LiGaSe2 [I-42d] was studied in DFT (r2SCAN), where its ΔH_f equals -1.06 eV per atom.
Within hybrid DFT (HSE06), TiSnO4 [I41md] is found to have a V/N of 11.2 A^3/atom.
Within AFQMC, tetragonal RbK₂H₂F [I4/mmm] is found to have a cohesive energy (E_coh) of 2.494 eV per atom.
Mo2SiGe3 [C2] was studied in SCAN, where its density of electronic states g(E) within roughly 0.2 eV on either side of the Fermi level equals 0.203 states/eV per atom.
Within DFT-PBEsol, rhombohedral Ni₂PtAg₃Bi₆ [R3̄] ((0001)-plane biaxial strain: +1%, cell clamped out of plane) is found to have a wavenumber of the lowest-lying optical phonon at the Brillouin zone centre (negative if imaginary) of 53.61 cm^-1.
rock-salt InP [Fm-3m] was studied in TM, where its ΔH_f equals -0.04 eV per atom. As measured, InP (F-43m) has a formation enthalpy of -88.7 kJ/mol (298 K).
Ti2MoCu6 [P6/mmm] was studied in LDA (VWN), where its density of electronic states g(E) within roughly 0.2 eV on either side of the Fermi level equals 0.426 states/eV per atom.
RbVOBrCl3 [P1] was studied in hybrid DFT (HSE06), where its ΔH_f equals -1.66 eV per atom.
ZnMoF6 [R-3] was studied in hybrid DFT (HSE06), where its maximum site-projected spin moment equals 1.291 μ_B.
Within r2SCAN+rVV10, orthorhombic Hf₂PdSi₂ [Immm] is found to have a V/N of 16.3 A^3/atom.
monoclinic Li₂Ge₄Sb₅As [Cm] was studied in DFT (r2SCAN), where its average Li-site bond length (4 nearest neighbors) equals 2.651 Å.
Within DFT (r2SCAN), cubic Hf₂Ru₆C [Fm3̄m] is found to have a ρ of 12.82 g/cm³, an average nearest-neighbor distance ⟨d_NN⟩ of 2.218 Å, a unit-cell parameter a of 7.965 Å and an average distance from the Ru site to the atoms in its nearest-neighbour shell of 2.047 Å.
Within DFT (r2SCAN), orthorhombic CrB₄ [Immm] (under uniaxial strain of -1.6% in the [100] direction) is found to have a wavenumber of the lowest-lying optical phonon at the Brillouin zone centre (negative if imaginary) of 388.4 cm^-1.
rhombohedral Ga₇Sb₅As₂ [R3m] (pressurized to 1 GPa) was studied in PBE0+SOC, where its V/N equals 26.6 A^3/atom.
tetragonal BaLaS₂F [P4/nmm] was studied in DFT-PBEsol, where its V/N equals 25.1 A^3/atom.
tetragonal HfO₂ (-2.4% (100) biaxial strain) was studied in revTPSS, where its V/N equals 10.7 A^3/atom. Experimentally, unstrained HfO2 (P21/c) has a volume of 11.53 Å³/atom (diffraction).
Within HISS+SOC, GeSi3 [I-42d] is found to have a calculated smallest direct gap of 1.426 eV.
Cu3N [Pm-3m] (+2.4% biaxial strain in the (110) plane, other dimensions held) was studied in MS-B86bl, where its calculated smallest direct gap equals 0.804 eV. In experiments on Cu3N (Pm-3m), the smallest direct gap is 1.77 eV (direct Tauc gap, N-rich film sputtered in N2+Ar at 3.5 Pa, surface oxidised, transmission).
Sr2Zn2Sb2O [P63/mmc] was studied in HSE12s, where its calculated band gap equals 1.10 eV.
rhombohedral Sr₂AsCl [R3̄m] was studied in vdW-DF2, where its hole effective mass (harmonic mean over directions) equals 0.563 m_0, its polycrystalline shear modulus in the Voigt-Reuss-Hill approximation equals 17.29 GPa, its Hill-averaged Young's modulus equals 43.20 GPa, its C11 equals 59.71 GPa and its C12 equals 18.44 GPa.
Within hybrid DFT (HSE06), orthorhombic GeNb₃C₃Sn [Amm2] is found to have a density of electronic states g(E) within roughly 0.2 eV on either side of the Fermi level of 0.247 states/eV per atom.
monoclinic CsRb₅Au₄I₂ [C2] was studied in DFT (r2SCAN), where its CBM effective mass equals 0.47 m_0.
tetragonal ordered Sn₀.₁₂₅Ge₀.₁₂₅Si₀.₇₅ [P4̄2m] was studied in hybrid DFT (HSE06), where its calculated band gap equals 0.70 eV.
monoclinic Mg₃ZnSe₃Te [Cm] was studied in MACE-MPA-0 (machine-learned potential), where its transverse elastic wave velocity in the polycrystal equals 2.153 km s⁻¹ and its Θ_D (elastic) equals 236.6 K.